Computed values

SevenNet-l3i5 (machine-learned potential) run on CdPbO2 [P21/m] (remark: doubtful: it includes the strain energy of another functional's geometry) finished: E_f = -0.92 eV per atom
DFT-PBE run on Hf2GeSiO8 [I-4m2], on the lattice of Hf2SnSiO8 finished: ⟨dNN⟩ = 1.805 Å, average of the 4 shortest interatomic distances from the Ge site = 1.789 Å
rev-vdW-DF2 run on rhombohedral MnCl3 [R-3] finished: volume = 22.4 Å3/atom
GFN1-xTB (tight binding) run on 14H-SiC, biaxially strained by -1.2% in the (0001) plane finished: calculated band gap Eg = 2.13 eV; vs observed: unstrained SiC (6H, P63mc): band gap 3.0 eV (UV-Vis-NIR transmission)